Within DFT (r2SCAN), Ru on Al's site in wurtzite AlN in P63mc (net spin 1 μB at charge +2 and 0 μB at charge +1) is found to have a mass-weighted displacement ΔQ between the charge states (+2/+1) of 0.85 amu^½ Å and a largest displacement of an atom between the charge states (+2/+1) of 0.06 Å. the gas-phase reaction TeH(OH) → TeH + OH was studied in CCSD(T)//PBE0-D3(BJ) (remark: not checked against measurements; spin-orbit coupling is treated only roughly), where its bond dissociation enthalpy at 298 K equals 247.2 kJ/mol. Within transition-state theory on rev-vdW-DF2//r2SCAN+rVV10, the reaction Ru(dmbd)(CO)3 → RuC9H10O3* (in which its C bonds to the surface's N; Ru(dmbd)(CO)3 = tricarbonyl(2,3-dimethylbutadiene)ruthenium) on pristine TiN(100) (10 Pa gas pressure, 1.16 nm² cell) (remark: this method missed its lab check on sticking probabilities) is found to have a log10 of the rate constant of the reaction from the adsorbed state in s⁻¹ (250 °C) of 7.0. The reaction NH3(g) + CH3* → NH2* + CH4(g) (exchange with a surface group; the molecule's H atom bonds to the surface group's C atom, and the rest of the molecule stays on the surface) at a surface Ga atom on (0001)-oriented GaN with an otherwise H-terminated surface and one Sc in place of the nearest top atom of the same kind that is not bound to the reacting site (θ_H = 0.75 ML, neighbouring Ga site occupied by H, cell area 1.05 nm²) was studied in rev-vdW-DF2//r2SCAN+rVV10 (remark: not checked against measurements; the barrier may be largely the molecule's release from another site; the surface rearranged as it relaxed), where its activation barrier (from the adsorbed state) equals 1.58 eV, its transition-state energy (relative to the separated reactants) equals 0.68 eV and its reverse barrier (from the adsorbed products) equals 0.23 eV. the reaction W(CH3)Br4* → WBr4* + CH3* on W(110) was studied in harmonic transition-state theory on optB88-vdW//rev-vdW-DF2 (remark: the same calculation in rev-vdW-DF2 missed its lab check on barriers; the saddle has no imaginary mode on a rigid slab; a reactant or product has no intact minimum; further bonds break past the saddle), where its log10 of the backward rate constant in s⁻¹ (300 °C, per site at unit coverages) equals 4.8. The reaction O-H* + Hf(MeCp)2Me(OMe) → O-Hf(MeCp)2(OMe)* + CH4 (Hf(MeCp)2Me(OMe) = methoxo(methyl)bis(methylcyclopentadienyl)hafnium) at a full inhibitor layer of butylphosphonic acid (bound by BuPO3H2 + OH* → PC4H10O3* + H2O; 3.3 per nm²) on non-crystalline HfO2 with 6.7 surface OH groups per square nanometer (lateral cell area: 1.19 nm²) was studied in r2SCAN+rVV10 (remark: not checked against measurements; a spectator ligand has slipped on or left its metal; one patch of a glass that a learned potential made), where its reaction energy (from the separated reactants to the adsorbed products) equals 0.25 eV. Within HSE06 on r2SCAN geometries, an O atom (bonded to 1 In and 2 Ga; 3.26 Å from the defect) at interstitial H (charge -1; as H on metal; nearest metals In at 1.7 Å, In at 3.1 Å, In at 3.2 Å, Ga at 3.4 Å and Ga at 3.5 Å) in amorphous In-Ga-Zn oxide (In:Ga:Zn = 2:2:1) (remark: such values missed their lab check; a learned potential made the glass; usually not the lowest form at this charge; includes a lasting rearrangement of the glass) is found to have a quadrupole coupling C_Q of ¹⁷O of 5.92 MHz. Within r2SCAN+rVV10, a shorted capacitor of wurtzite AlN (0001) between W-ended WN(0001) electrodes (8 cation planes thick, NiAs-type WN strained to fit the film, abrupt single-domain model, at the interface that the polarization points toward) (remark: not checked against measurements) is found to have an areal density of contacts from the film's Al to the electrode's W of 27.5 per nm², a shortest length of contacts from the film's Al to the electrode's W of 2.76 Å and a mean length of contacts from the film's Al to the electrode's W of 3.04 Å. O vacancy near the amorphous Al2O3/amorphous InGaZnO4 interface (site in the amorphous InGaZnO4 film, 5.1 Å off interface 2, bonds to 2 indium and 2 zinc) was studied in DFT (r2SCAN) (remark: one site in one model; includes a wider rearrangement of the stack; not converged with the cell's size; a lower structure may be missing; the same calculation in HSE06 missed its lab check), where its effective correlation energy U (charge +1) equals -1.23 eV. Within DFT (r2SCAN), a Zn atom (bonded to 4 O; 3.36 Å from the defect) at interstitial H (charge -1; as H on metal; nearest metals In at 1.8 Å, Zn at 1.9 Å, In at 2.3 Å, Ga at 2.5 Å and Zn at 3.4 Å) in amorphous In-Ga-Zn oxide (In:Ga:Zn = 5:1:3) (remark: such values missed their lab check; a learned potential made the glass; usually not the lowest form at this charge) is found to have a quadrupole coupling C_Q of ⁶⁷Zn of 14.5 MHz and a field-gradient asymmetry η of 0.86. Within DFT (PBEsol), Ru cluster with 2 atoms on Rh(111) (lowest-lying isomer found, unreacted with the support) (remark: the same calculation in r2SCAN+rVV10 missed its lab check; its magnetic state differs between methods) is found to have a binding energy per atom against isolated adatoms (positive if bound) of 0.49 eV, an energy to detach one atom as an isolated adatom of 0.98 eV, an energy per atom relative to the bulk metal of 1.92 eV and a binding energy per atom against free atoms (positive if bound) of 5.85 eV. Within DFT (r2SCAN), Sc-doped wurtzite GaN with Sc on 16.7% of cation sites (Ga40Sc8N48 SQS (one configuration), (0001) film strained biaxially by +1%, homogeneous +P to -P or reverse switching through the layered hexagonal structure) (remark: the same calculation in r2SCAN+rVV10 missed its lab check; real films switch at far lower fields) is found to have an intrinsic coercive field from the path's steepest slope (forward) of 31.9 MV/cm and an intrinsic coercive field from the path's steepest slope (backward) of 32.1 MV/cm. H out-diffusion at the Pt(111) surface (H_sub → H_ads at 2.1 atoms nm⁻², minimum-energy sites, subsurface site taken within the first 2.15 Å) was studied in rev-vdW-DF2, where its overall barrier (without zero-point energy) equals 0.08 eV, its zero-point correction to the barrier equals -0.06 eV and its rate prefactor (300 °C) equals 1.6e+13 s⁻¹. orthorhombic vanadium boride (V3B4) in Immm, No. 71 was studied in DFT (PBEsol), where its lattice constant a equals 2.9593 Å, its lattice constant b equals 3.0051 Å and its lattice constant c equals 13.1191 Å. In experiments on it, a = 2.986, b = 3.03, c = 13.18 Å (diffraction, on the paper's own axes). the gas-phase dissociative ionization e⁻ + Ge(tBu)Cl3 → GeCl3⁺ + tBu + 2 e⁻ was studied in ωB97M-V//ωB97X-D3(BJ) (remark: not checked against measurements), where its thermochemical threshold energy at 0 K equals 11.61 eV. the reaction C2F3Cl(g) + e⁻ → CFClCF⁻(g) + F(g) (parent molecule: chlorotrifluoroethylene) was studied in ωB97M-V//ωB97X-D3(BJ) (remark: not checked against measurements), where its thermochemical threshold energy at 0 K equals 2.92 eV. the SiH* ⟶ H* + Si* dissociation on the Si-terminated (10-12) facet of TaSi2 was studied in r2SCAN+rVV10//rev-vdW-DF2 (remark: the same calculation in rev-vdW-DF2 missed its lab check), where its activation barrier from the adsorbed reactant equals 0.60 eV. the formation of HCl and Ge(OH)2(GeH3)(OGeH3) from HOCl and Ge(OH)2(GeH3)2 in aqueous solution (pure water as a continuum only, non-dissociated solutes at 1 mol/L) was studied in DLPNO-CCSD(T)/CBS//B3LYP-D4 plus ωB97M-V/SMD solvation (remark: checked against only a few measurements), where its Gibbs energy of reaction at 25 °C equals -295.2 kJ/mol. orthorhombic niobium boride (Nb2B3) in Cmcm, No. 63 (at the r2SCAN equilibrium geometry, lattice constants ordered c < a < b) was studied in DFT (PBEsol), where its ballistic conductance per area (across the (111) plane) equals 0.733 ×10¹⁵ S/m². Within HSE06 at r2SCAN's lattice, the boron-sodium pair (B_Si–Na_i) in α-quartz silicon dioxide (charge 0, C1 symmetry, local vibrational mode: the highest of 3, mostly of atoms other than the defect's B, in a phonon gap) (remark: its lab check passed, but had no case like this) is found to have a harmonic wavenumber of 1003 cm-1. Within PBEsol ΔSCF on r2SCAN geometries, an Al atom (bonded to 6 O at 1.79 to 2.27 Å; 3.9 Å into the amorphous Al2O3 from the electrode's outer plane) in a stack of amorphous Al2O3 between Pt(111) electrodes (remark: atoms' shifts narrowly missed their lab check; one small model of the interface; the oxide's binding energies are probably too high) is found to have a core-level Al 2p binding energy (from the Fermi level, calibrated to one measured line) of 73.93 eV. AlN in the flat-layer P6_3/mmc-type hexagonal structure (planarity imposed), with Ca on 4.17% and Si on 4.17% of cation sites (relaxed lattice parameters and positions (zero stress), one Al44Ca2Si2N48 SQS, no configurational averaging) was studied in DFT (PBEsol) (remark: not checked against measurements), where its lattice constant a equals 3.323 Å and its lattice constant c equals 4.170 Å. An O atom (neighbours Ga at 1.82 Å (which has 4 O), Zn at 1.92 Å (3 O), Zn at 2.11 Å (6 O), Zn at 2.14 Å (5 O); 5.15 Å from the defect) at an O vacancy holding one H (charge 0; as H on metal; the missing O was bonded to 3 In and 1 Ga; nearest metals Ga at 1.7 Å, In at 2.0 Å, In at 2.3 Å, In at 2.5 Å and Ga at 3.4 Å) in a-InGaZnO4 was studied in HSE06 on r2SCAN geometries (remark: not checked against measurements; a learned potential made the glass; this form is never the stable one in HSE06), where its isotropic ¹⁷O hyperfine coupling equals -46.8 MHz, its principal ¹⁷O hyperfine value (smallest in size) equals -36.1 MHz, its principal ¹⁷O hyperfine value (middle in size) equals -36.4 MHz and its principal ¹⁷O hyperfine value (largest in size) equals -67.8 MHz. Within rev-vdW-DF2, AlBr2I adsorbed on Al-terminated Al3Ta(110) is found to have a zero-point energy change on adsorption of 0.01 eV, a net Bader charge on the adsorbate of -0.97 e, a work function change on adsorption (one adsorbate per 1.4 nm²) of 0.33 eV and a highest harmonic wavenumber of the adsorbate of 304 cm-1. Within HSE06 on r2SCAN geometries, a Ga atom (bonded to 5 O; 3.06 Å from the defect) at interstitial H (charge +1; as a hydroxyl; nearest metals Ga at 2.3 Å, Ga at 2.4 Å, Ga at 2.5 Å, Ga at 2.7 Å and Ga at 3.1 Å) in a-Ga2O3 (remark: such values missed their lab check; a learned potential made the glass) is found to have a quadrupole coupling C_Q of ⁷¹Ga of -19.2 MHz. gaseous OsOF2⁻ (doublet, anion of: difluorooxoosmium) was studied in r2SCAN-D4//ωB97X-D3(BJ), where its electronic energy of the quartet relative to the doublet equals 0.27 eV. an isolated pair of neutral Ga and Tc atoms (lowest electronic state found, relative to the separate atoms) was studied in scalar-relativistic LDA (remark: not checked against measurements), where its interaction energy (0.7 Å apart) equals 599.0 eV, its interaction energy (0.8 Å apart) equals 354.9 eV, its interaction energy (0.9 Å apart) equals 219.4 eV, its interaction energy (1 Å apart) equals 137.9 eV, its interaction energy (1.1 Å apart) equals 87.00 eV and its interaction energy (1.2 Å apart) equals 54.94 eV. Within ωB97M-V//ωB97X-D3(BJ), the gas-phase dissociative electron attachment e⁻ + NiS → Ni⁻ + S (remark: not checked against measurements) is found to have a thermochemical threshold energy at 0 K of 2.27 eV. wurtzite Zn0.67Mg0.33O doped with Zr (2.08% of cation sites), charge-compensated by cation vacancies (2.08% of cation sites) (relaxed lattice parameters and positions (zero stress), one Zn30Mg16ZrO48 SQS, no configurational averaging) was studied in hybrid DFT (HSE06) (remark: not checked against measurements), where its lattice constant a equals 3.279 Å and its lattice constant c equals 5.126 Å. gaseous Ti(O)H2 (name: dihydridooxotitanium) was studied in ωB97X-D3(BJ), where its harmonic wavenumber (mode 1 of 6 in ascending order) equals 394 cm-1, its harmonic wavenumber (mode 2 of 6 in ascending order) equals 537 cm-1, its harmonic wavenumber (mode 3 of 6 in ascending order) equals 648 cm-1, its harmonic wavenumber (mode 4 of 6 in ascending order) equals 1136 cm-1, its harmonic wavenumber (mode 5 of 6 in ascending order) equals 1719 cm-1 and its harmonic wavenumber (mode 6 of 6 in ascending order) equals 1773 cm-1. Within B2GP-PLYP-D3(BJ)//ωB97X-D3(BJ), the gas-phase dissociative ionization e⁻ + FeCp(CO)2 → Fe(CO)2 + Cp⁺ + 2 e⁻ (remark: not checked against measurements; spin-contaminated) is found to have a thermochemical threshold energy at 0 K of 12.18 eV. Within ωB97M-V//r2SCAN+rVV10, the ligand transfer O* + BF3 → O-BF2* + F*, which hands F to a top Al atom (originally bonded to 3 O) on bare a-Al2O3 (lateral cell area of 1.11 nm²) (remark: not checked against measurements; one patch of a glass that a learned potential made) is found to have an adsorption energy before reaction (negative if bound) of -1.70 eV and a reaction energy (from the separated reactants to the product) of -2.34 eV.